Calculated properties

- trigonal InGa4AlP6 [P3m1, no. 156]: PET-MAD-S 1.6 (machine-learned potential) second-order elastic constant C44 36.79 GPa
- trigonal Ge11Sn [P3m1, no. 156]: GFN1-xTB (tight binding) second-order elastic constant C44 25.01 GPa
- trigonal In2PAs [P3m1, no. 156]: PET-OMAD-S (machine-learned potential) second-order elastic constant C44 23.66 GPa, Poisson's ratio (Voigt–Reuss–Hill average) 0.300, theoretical Vickers hardness (Hv, empirical model) 4.093 GPa, polycrystalline longitudinal elastic wave velocity vl 4.274 km s⁻¹, transverse acoustic velocity vT in polycrystalline form 2.284 km s⁻¹, Debye temperature from elastic wave velocities 253.8 K
- LaIn3B4O12 [R32]: SevenNet-l3i5 (machine-learned potential) second-order elastic constant C44 32.18 GPa
- Ga2AlAs2Bi [I-4m2]: PBE+D3 (remark: doubtful) second-order elastic constant C44 41.84 GPa, Poisson's ratio (Voigt–Reuss–Hill average) 0.262, polycrystalline longitudinal elastic wave velocity vl 4.185 km s⁻¹, transverse acoustic velocity vT in polycrystalline form 2.377 km s⁻¹, Debye temperature from elastic wave velocities 264.8 K
- Cu [Fm-3m]: DFT (PBEsol) second-order elastic constant C44 95.72 GPa, Poisson's ratio (Voigt–Reuss–Hill average) 0.342, polycrystalline longitudinal elastic wave velocity vl 5.215 km s⁻¹, transverse acoustic velocity vT in polycrystalline form 2.558 km s⁻¹, Debye temperature from elastic wave velocities 381.4 K; vs experiment: C44 = 74.64 GPa (fcc, 300 K, electromagnetic acoustic resonance), Poisson's ratio = 0.33 (fcc, approximate), longitudinal speed of sound = 4560 m/s, transverse speed of sound = 2320 m/s (A1 (fcc)), Debye temperature = 315 K (3-layer polytype, calorimetric, Debye curve fitted where Cm = half of 3R)
- wurtzite ZnTe [P63mc]: PET-MAD-S 1.6 (machine-learned potential) second-order elastic constant C44 20.00 GPa, Poisson's ratio (Voigt–Reuss–Hill average) 0.281, polycrystalline longitudinal elastic wave velocity vl 3.750 km s⁻¹, transverse acoustic velocity vT in polycrystalline form 2.069 km s⁻¹, Debye temperature from elastic wave velocities 224.7 K; vs experiment: ZnTe (F-43m): Poisson's ratio = 0.31, longitudinal speed of sound = 3.8 km/s (298 K); ZnTe (zincblende, F-43m): Debye temperature = 223 K (from elastic constants, low-temperature limit)
- body-centered cubic Ta: r2SCAN meta-GGA second-order elastic constant C44 77.59 GPa, Poisson's ratio (Voigt–Reuss–Hill average) 0.352, polycrystalline longitudinal elastic wave velocity vl 4.197 km s⁻¹, transverse acoustic velocity vT in polycrystalline form 2.005 km s⁻¹, Debye temperature from elastic wave velocities 255.6 K; vs experiment: C44 = 82 GPa (bcc), Poisson's ratio = 0.342 (bcc, 298 K), longitudinal speed of sound = 4.158 km/s (cubic, 0 K), transverse speed of sound = 2.09 km/s (polycrystal), Debye temperature = 247 K
- tetragonal MoWN2 [P4/mmm, no. 123]: PET-OMat-S (machine-learned potential) second-order elastic constant C44 57.19 GPa, Poisson's ratio (Voigt–Reuss–Hill average) 0.393, polycrystalline longitudinal elastic wave velocity vl 6.239 km s⁻¹, transverse acoustic velocity vT in polycrystalline form 2.621 km s⁻¹, Debye temperature from elastic wave velocities 405.1 K
- cubic Li3SrGaTe4 [P-43m, no. 215]: DFT (PBEsol) second-order elastic constant C44 8.25 GPa
- L12 TaIr3: r2SCAN meta-GGA second-order elastic constant C44 271.2 GPa, Poisson's ratio (Voigt–Reuss–Hill average) 0.237, polycrystalline longitudinal elastic wave velocity vl 5.548 km s⁻¹, transverse acoustic velocity vT in polycrystalline form 3.257 km s⁻¹, Debye temperature from elastic wave velocities 436.9 K
- In3GaAs4 [P3m1]: r2SCAN meta-GGA (remark: doubtful) second-order elastic constant C44 24.99 GPa, Poisson's ratio (Voigt–Reuss–Hill average) 0.284, theoretical Vickers hardness (Hv, empirical model) 4.305 GPa, polycrystalline longitudinal elastic wave velocity vl 4.159 km s⁻¹, transverse acoustic velocity vT in polycrystalline form 2.283 km s⁻¹, Debye temperature from elastic wave velocities 252.3 K
- tetragonal FeAg [P4/mmm, no. 123]: EAM (force field) second-order elastic constant C44 67.64 GPa
- trigonal GaB3N2P2 [P3m1, no. 156]: GFN1-xTB (tight binding) second-order elastic constant C44 93.17 GPa
- tetragonal PbGeO2 [P4/nmm, no. 129]: vdW-DF-cx second-order elastic constant C44 21.47 GPa
- rhombohedral GaAl4Sb5 [R3m, no. 160]: PET-OMat-S (machine-learned potential) second-order elastic constant C44 25.04 GPa, Poisson's ratio (Voigt–Reuss–Hill average) 0.257, theoretical Vickers hardness (Hv, empirical model) 4.242 GPa, polycrystalline longitudinal elastic wave velocity vl 4.456 km s⁻¹, transverse acoustic velocity vT in polycrystalline form 2.549 km s⁻¹, Debye temperature from elastic wave velocities 270.8 K
- tetragonal Ba3Lu2S6 [I4/mmm, no. 139]: PET-OMAD-S (machine-learned potential) second-order elastic constant C44 7.72 GPa
- rhombohedral CuZnO2 [R3m, no. 160]: MACE-MPA-0 (machine-learned potential) second-order elastic constant C44 17.53 GPa, Poisson's ratio (Voigt–Reuss–Hill average) 0.409, polycrystalline longitudinal elastic wave velocity vl 5.216 km s⁻¹, transverse acoustic velocity vT in polycrystalline form 2.044 km s⁻¹, Debye temperature from elastic wave velocities 300.4 K
- cubic Mg4HfSiO8 [F-43m, no. 216]: DFT-LDA second-order elastic constant C44 84.10 GPa, Poisson's ratio (Voigt–Reuss–Hill average) 0.299, polycrystalline longitudinal elastic wave velocity vl 7.359 km s⁻¹, transverse acoustic velocity vT in polycrystalline form 3.943 km s⁻¹, Debye temperature from elastic wave velocities 603.8 K
- rhombohedral Sc2O3 [R-3, no. 148]: rigid-ion Morse (force field) second-order elastic constant C44 75.03 GPa, Poisson's ratio (Voigt–Reuss–Hill average) 0.271, polycrystalline longitudinal elastic wave velocity vl 8.743 km s⁻¹, transverse acoustic velocity vT in polycrystalline form 4.899 km s⁻¹, Debye temperature from elastic wave velocities 701.8 K; vs experiment: Sc2O3 (Ia-3): Poisson's ratio = 0.288 (polycrystal, 99.8% dense, ultrasonic pulse-echo), longitudinal speed of sound = 8.8 km/s (at room temperature, by ultrasonic pulse-echo, on a polycrystal), transverse speed of sound = 4.801 km/s (polycrystal, 99.8% dense, ultrasonic pulse-echo)
- HgZn4Te5 [I-4]: PET-OMat-S (machine-learned potential) second-order elastic constant C44 26.80 GPa, Poisson's ratio (Voigt–Reuss–Hill average) 0.296, polycrystalline longitudinal elastic wave velocity vl 3.352 km s⁻¹, transverse acoustic velocity vT in polycrystalline form 1.804 km s⁻¹, Debye temperature from elastic wave velocities 191.2 K
- PbCdSSe [R3m]: SevenNet-l3i5 (machine-learned potential) second-order elastic constant C44 20.25 GPa, Poisson's ratio (Voigt–Reuss–Hill average) 0.324, polycrystalline longitudinal elastic wave velocity vl 3.191 km s⁻¹, transverse acoustic velocity vT in polycrystalline form 1.628 km s⁻¹, Debye temperature from elastic wave velocities 184.9 K
- In2NP [P-4m2]: revPBE second-order elastic constant C44 43.59 GPa
- tetragonal SnGeSi6 [P-42m, no. 111]: MACE-MPA-0 (machine-learned potential) second-order elastic constant C44 45.12 GPa, Poisson's ratio (Voigt–Reuss–Hill average) 0.289, theoretical Vickers hardness (Hv, empirical model) 5.805 GPa, polycrystalline longitudinal elastic wave velocity vl 6.253 km s⁻¹, transverse acoustic velocity vT in polycrystalline form 3.406 km s⁻¹, Debye temperature from elastic wave velocities 400.4 K
- rhombohedral CdSnO3 [R32, no. 155]: MACE-MPA-0 (machine-learned potential) second-order elastic constant C44 45.90 GPa, Poisson's ratio (Voigt–Reuss–Hill average) 0.346, polycrystalline longitudinal elastic wave velocity vl 5.388 km s⁻¹, transverse acoustic velocity vT in polycrystalline form 2.612 km s⁻¹, Debye temperature from elastic wave velocities 368.2 K; vs experiment: CdSnO3 (perovskite structure, Pnma): longitudinal speed of sound = 6.33 km/s (polycrystal), transverse speed of sound = 3.38 km/s (polycrystal)
- Mg3SnS2Te2 [P4/mmm]: PET-OMat-S (machine-learned potential) second-order elastic constant C44 20.92 GPa, Poisson's ratio (Voigt–Reuss–Hill average) 0.260, polycrystalline longitudinal elastic wave velocity vl 4.403 km s⁻¹, transverse acoustic velocity vT in polycrystalline form 2.506 km s⁻¹, Debye temperature from elastic wave velocities 285.1 K
- tetragonal HSe [P41212, no. 92]: SevenNet-l3i5+D3(BJ) (machine-learned potential) second-order elastic constant C44 12.14 GPa, Poisson's ratio (Voigt–Reuss–Hill average) 0.306
- tetragonal Cu2GaScSe4 [I-4, no. 82]: PET-OMat-S (machine-learned potential) second-order elastic constant C44 21.26 GPa, Poisson's ratio (Voigt–Reuss–Hill average) 0.373, polycrystalline longitudinal elastic wave velocity vl 4.080 km s⁻¹, transverse acoustic velocity vT in polycrystalline form 1.837 km s⁻¹, Debye temperature from elastic wave velocities 214.9 K
- InGa4AlSb6 [R3]: PET-OMat-S+D3(BJ) (machine-learned potential) second-order elastic constant C44 21.37 GPa, Poisson's ratio (Voigt–Reuss–Hill average) 0.277, theoretical Vickers hardness (Hv, empirical model) 3.819 GPa, polycrystalline longitudinal elastic wave velocity vl 3.923 km s⁻¹, transverse acoustic velocity vT in polycrystalline form 2.178 km s⁻¹, Debye temperature from elastic wave velocities 232.7 K
- trigonal SnSi5 [P3m1, no. 156], lattice parameters set to GeSi5 values: GFN1-xTB (tight binding) second-order elastic constant C44 25.14 GPa, Poisson's ratio (Voigt–Reuss–Hill average) 0.356, polycrystalline longitudinal elastic wave velocity vl 6.667 km s⁻¹, transverse acoustic velocity vT in polycrystalline form 3.149 km s⁻¹, Debye temperature from elastic wave velocities 374.6 K
- tetragonal MnFe2PdNi8 [P4mm, no. 99]: PET-OMat-S (machine-learned potential) second-order elastic constant C44 127.5 GPa, Poisson's ratio (Voigt–Reuss–Hill average) 0.242, polycrystalline longitudinal elastic wave velocity vl 5.418 km s⁻¹, transverse acoustic velocity vT in polycrystalline form 3.161 km s⁻¹, Debye temperature from elastic wave velocities 462.4 K
- rhombohedral FeScO3 [R32, no. 155]: MACE-MPA-0 (machine-learned potential) (remark: not the ground state) second-order elastic constant C44 66.63 GPa